DFT results

| Formula | Space group | Functional | Atomic volume [Å3/atom] | measured |
|---|---|---|---|---|
| NiMoP | P-62m | MACE-MPA-0 (machine-learned potential) | 12 | volume = 12.24 Å³/atom (diffraction) |